Computed values

MACE-MPA-0 (machine-learned potential) predicts that Mg2Hg2STe3 (space group Pmm2, #25) has a modulus of rigidity (Hill average) of 14.23 GPa, a Hill-averaged Young's modulus of 37.83 GPa, a ν (Hill average) of 0.329, an isotropic aggregate V_P of 3.216 km/s, a polycrystalline shear wave velocity of 1.623 km/s and a Θ_D (elastic) of 168.5 K.
PBEsol gives Li2MoOF5 (space group Cm) an E_f of -2.7 eV per atom.
HSE06 predicts that SrLu2S2H4 (space group I4/mmm) has an E_f of -1.2 eV per atom.
r2SCAN+D3(BJ) predicts that epsilon-indium(II) selenide (space group P-6m2, #187) (P = 2 GPa) has a softest optical mode frequency at q = 0 (negative if unstable) of 25.23 cm^-1, a lattice thermal conductivity (κ_xx + κ_yy + κ_zz)/3 at 300 K of 6.963 W m-1 K-1, a basal-plane (⊥ c) lattice thermal conductivity at T = 300 K of 9.155 W m-1 K-1, a c-axis κ_lat at 300 K of 2.577 W m-1 K-1 and an orientation-averaged phonon thermal conductivity at 300 K for isotopically pure material of 7.102 W m-1 K-1. As measured, InSe (R3m) at ambient pressure has a thermal conductivity of 0.76 W/(m K) (along c, 295 K, time-domain thermoreflectance). As measured, InSe (γ, R3m) at ambient pressure has a thermal conductivity of 8.5 W/(m K) (in the basal plane).